Calculated properties

When Pt5Rh2Ru7 (space group P3m1, No. 156) is calculated with r2SCAN, the N(E) within ~0.4 eV of EF is 1.159 states/eV per atom.
When Pb2Si4C3Ge3 (space group P3m1, No. 156) is calculated with r2SCAN, the N(E) within ~0.4 eV of EF is 0.230 states/eV per atom.
We ran PW91 on NbTaCN (space group P-6, No. 174) and found that its N(E) within ~0.4 eV of EF is 0.368 states/eV per atom.
When Ga6Ir6Mg (space group P6/mmm, No. 191) (fixed MgCo6Ga6 cell) is calculated with PBEsol, the N(E) within ~0.4 eV of EF is 0.590 states/eV per atom.
We ran LDA on PtTiSe2Te2 (space group P3m1, No. 156) ((0001) plane strained biaxially by +1.5%) (remark: doubtful: the average over energy may be far from the value at the Fermi level itself, and can even change the other way) and found that its N(E) within ~0.4 eV of EF is 0.424 states/eV per atom.
When NbW2TiS8 (space group P3m1, No. 156) ((0001) plane strained biaxially by -1%) is calculated with PBE+D3(BJ), the N(E) within ~0.4 eV of EF is 0.294 states/eV per atom, the strain-induced change in total energy is 3.233 meV/atom and the avg. in-plane stress (+ = tension) is -2.713 GPa.
We ran PBE on Co2Pd2SiGe (space group Pm) and found that its N(E) within ~0.4 eV of EF is 0.662 states/eV per atom, its DOS spin polarization near EF is -36.72 % and its highest spin moment of any atom is 0.797 μ_B.
We ran SCAN on In4Cu7Ni (space group P-3m1, No. 164) and found that its N(E) within ~0.4 eV of EF is 0.255 states/eV per atom.
When Ir6ZrBaSi4 (space group P6/mmm, No. 191) is calculated with LDA, the N(E) within ~0.4 eV of EF is 0.392 states/eV per atom.
We ran PBE on Co3NiSi8 (space group Pm-3m) (+0.8% uniaxial strain along [001]) and found that its N(E) within ~0.4 eV of EF is 0.304 states/eV per atom, its strain-induced change in total energy is 0.214 meV/atom and its uniaxial stress (+ tensile, − compressive) is 0.748 GPa.
When CoRh (space group P4/mmm, No. 123) is calculated with PBE, the N(E) within ~0.4 eV of EF is 1.571 states/eV per atom, the DOS spin polarization near EF is -16.71 %, the highest spin moment of any atom is 1.734 μ_B and the energy relative to the R-3m ordering is 4.971 meV/atom.
We ran LDA on SnSTe (space group F-43m, No. 216) and found that its N(E) within ~0.4 eV of EF is 0.369 states/eV per atom.
When Ga7Cs (space group R-3m, No. 166) (uniaxially strained by +2% along [0001]) is calculated with r²SCAN+D3(BJ), the N(E) within ~0.4 eV of EF is 0.194 states/eV per atom.
When Mo3WHf2N6 (space group P3m1, No. 156) (pressure: 4 GPa) is calculated with TPSS, the N(E) within ~0.4 eV of EF is 0.351 states/eV per atom.
We ran PBE on AlMn2O4 (space group Imma, No. 74) and found that its N(E) within ~0.4 eV of EF is 0.360 states/eV per atom and its highest spin moment of any atom is 3.571 μ_B.
When TaMo3S8 (space group Imm2) (+4.5% biaxial strain in the (010) plane, other dimensions held) is calculated with GFN1-xTB (tight binding) (remark: doubtful: it relaxed to a cell whose proportions differ from the given one's by over 8%), the N(E) within ~0.4 eV of EF is 0.394 states/eV per atom, the strain-induced change in total energy is 40.38 meV/atom and the avg. in-plane stress (+ = tension) is 7.393 GPa.
We ran LDA on Ni12Mo2NbTa (space group Pmm2, No. 25) ((001) plane strained biaxially by -2.25%) and found that its N(E) within ~0.4 eV of EF is 0.645 states/eV per atom, its strain-induced change in total energy is 17.20 meV/atom and its avg. in-plane stress (+ = tension) is -10.91 GPa.
When RuSrO3 (space group Imma, No. 74) is calculated with r2SCAN, the N(E) within ~0.4 eV of EF is 0.274 states/eV per atom, the DOS spin polarization near EF is -83.66 % and the highest spin moment of any atom is 1.125 μ_B. In experiments on RuSrO3 (Pnma), the ordered moment is 1.4 μB (for Ru, neutron powder diffraction).
When Ti3HfSi4 (space group Pm, No. 6) ([100]–[010] shear strain: +1.5%) is calculated with LDA, the N(E) within ~0.4 eV of EF is 0.371 states/eV per atom, the strain-induced change in total energy is 1.720 meV/atom and the shear stress component is 2.481 GPa.
We ran PBE on TiWNb2O8 (space group Pmmm, No. 47) and found that its N(E) within ~0.4 eV of EF is 0.518 states/eV per atom.
We ran r2SCAN on WV4TaC6 (space group P-6, No. 174) (+1.6% (0001) biaxial strain, out-of-plane dimension fixed) and found that its N(E) within ~0.4 eV of EF is 0.849 states/eV per atom, its strain-induced change in total energy is 10.50 meV/atom and its avg. in-plane stress (+ = tension) is 10.27 GPa.
We ran LDA on WMo2TiTe8 (space group Pmm2, No. 25) ((010) plane strained biaxially by +3%) and found that its N(E) within ~0.4 eV of EF is 0.408 states/eV per atom.
When RhVHf2 (space group I41/amd, No. 141) is calculated with RPBE, the N(E) within ~0.4 eV of EF is 1.026 states/eV per atom.
We ran PBE on WMo2VS8 (space group Imm2) and found that its N(E) within ~0.4 eV of EF is 0.231 states/eV per atom.